Computed values

Compound; Space group; System; measured; Functional; Remark; Result
tetragonal BTO; P4mm, #99; -; band gap 3.2 eV; sX-LDA; -; "theoretical maximum gap around the Fermi energy 3.359 eV; theoretical HOMO-LUMO gap 3.359 eV"
indium disilicate (In₂Si₂O₇); C2/m, #12; tungsten at the silicon position (W_Si), 25% W doping; -; r2SCAN meta-GGA; -; "theoretical maximum gap around the Fermi energy 3.055 eV; theoretical HOMO-LUMO gap 0.000 eV"
chalcopyrite zinc germanium arsenide; -; -; band gap 1.15 eV; HISS; -; "theoretical maximum gap around the Fermi energy 1.507 eV; theoretical HOMO-LUMO gap 1.507 eV"
Tl5F3Br2; C2/m; S substituting for Br, 25% S; -; rMS-RPBEl; -; "theoretical maximum gap around the Fermi energy 1.647 eV; theoretical HOMO-LUMO gap 0.064 eV"
wolframite-type InVO4; P2/c; Nb substituting for V, 1 in 4; -; r²SCANh; -; "theoretical maximum gap around the Fermi energy 3.063 eV; theoretical HOMO-LUMO gap 3.063 eV"
HfSnS₂Se₂; P3̄m1, #164; bismuth at the tin position (Bi_Sn), 1 of 4 replaced; -; HSE06+D3(BJ); doubtful: the moment doesn't fit the electron count, so bands are partly filled on this k-mesh; "theoretical maximum gap around the Fermi energy 0.273 eV; theoretical HOMO-LUMO gap 0.000 eV; total magnetization of the cell 0.500 μB; largest single-site spin moment (m_max) 0.077 μB"
α-tellurium dioxide; P4₁2₁2, #92; -; band gap 3.58 eV (powder, 295 K, diffuse reflectance); RS-DDH; -; "theoretical maximum gap around the Fermi energy 4.588 eV; theoretical HOMO-LUMO gap 4.588 eV"
MnS; Cmc21; -; MnS (α, Fm-3m): ordered moment 5 μB (for Mn, low temperature, neutron diffraction); DD-r²SCANH; -; "theoretical maximum gap around the Fermi energy 3.093 eV; theoretical HOMO-LUMO gap 3.093 eV; largest single-site spin moment (m_max) 4.206 μB"
orthorhombic SZO; Pnma, #62; rubidium at the strontium position (Rb_Sr), 1 of 8 replaced; -; r²SCAN+D3(BJ)-ATM; -; "theoretical maximum gap around the Fermi energy 4.282 eV; theoretical HOMO-LUMO gap 0.000 eV"
K₂FeC₄O₄; Fddd, #70; neutral potassium-site vacancy (V_K), 44-atom host supercell; -; HSE06 hybrid DFT; -; "theoretical maximum gap around the Fermi energy 2.572 eV; theoretical HOMO-LUMO gap 0.079 eV; total magnetization of the cell 1 μB; largest single-site spin moment (m_max) 0.676 μB"
Fr2CdTe2; Ibam; In substituting for Cd, 1 in 6; -; r²SCAN50; doubtful; theoretical maximum gap around the Fermi energy 2.315 eV
K₂SrZn₂S₄; C2/m, #12; neutral strontium-on-potassium antisite defect (Sr_K), 27-atom host supercell; -; r2SCAN meta-GGA; -; "theoretical maximum gap around the Fermi energy 2.576 eV; theoretical HOMO-LUMO gap 0.000 eV"
CsSc₃Cu₂Te₆; C2/m, #12; -; -; HSE06 hybrid DFT; -; "theoretical maximum gap around the Fermi energy 0.755 eV; theoretical HOMO-LUMO gap 0.755 eV"
Na2SVO4F3; P-1; -; -; r²SCAN+D3(BJ); -; "theoretical maximum gap around the Fermi energy 1.617 eV; theoretical HOMO-LUMO gap 0.910 eV"
Sn3O4; P21/c; -; Sn3O4 (P21/c): band gap 2.61 eV (nanostructure, diffuse reflectance); GW (G0W0@r²SCAN); -; "theoretical maximum gap around the Fermi energy 2.734 eV; theoretical HOMO-LUMO gap 2.734 eV"
germanium disulfide (GeS₂); P4₂/nmc, #137; beryllium at the germanium position (Be_Ge), 1 of 8 replaced; undoped GeS2 (amorphous): optical gap 3.15 eV; HSE06+D3(BJ); -; "theoretical maximum gap around the Fermi energy 2.162 eV; theoretical HOMO-LUMO gap 0.000 eV"
HfZr₃S₈; P2/m, #10; iodine at the sulfur position (I_S) (site 2 of 4), 1 of 24 replaced; -; HSE06+D3(BJ); -; "theoretical maximum gap around the Fermi energy 1.466 eV; theoretical HOMO-LUMO gap 0.000 eV"
TlTaF₆; R3̄m, #166; -; -; HSE06 hybrid DFT; -; "theoretical maximum gap around the Fermi energy 5.959 eV; theoretical HOMO-LUMO gap 5.959 eV"
ilmenite-type LiNbO3; R-3; Ir substituting for Li, 1 in 8; undoped LiNbO3 (trigonal, R3c): band gap 4.0 eV; SOGGA11; -; "theoretical maximum gap around the Fermi energy 1.728 eV; theoretical HOMO-LUMO gap 0.000 eV"
Ag3MnP2O8; P-1; neutral Mn-on-P antisite, 42-atom cell; -; HSE06 hybrid DFT; -; "theoretical maximum gap around the Fermi energy 2.515 eV; theoretical HOMO-LUMO gap 2.515 eV; total magnetization of the cell 14 μB; largest single-site spin moment (m_max) 3.509 μB"
InGa₂AlSb₄; Amm2, #38; neutral antimony-on-indium antisite defect (Sb_In), 32-atom host supercell; -; HSE06 hybrid DFT; -; "theoretical maximum gap around the Fermi energy 0.292 eV; theoretical HOMO-LUMO gap 0.000 eV"
NaTlO₂; P6₃/mmc, #194; -; -; HSE06 hybrid DFT; -; "theoretical maximum gap around the Fermi energy 1.803 eV; theoretical HOMO-LUMO gap 1.803 eV"
SnGe₃Si₃; R3m, #160; -; -; HSE06 hybrid DFT; -; "theoretical maximum gap around the Fermi energy 0.510 eV; theoretical HOMO-LUMO gap 0.510 eV"
Mo₄S₄Se₃Te; Cm, #8; -; -; MS-PBEl; -; "theoretical maximum gap around the Fermi energy 0.642 eV; theoretical HOMO-LUMO gap 0.642 eV"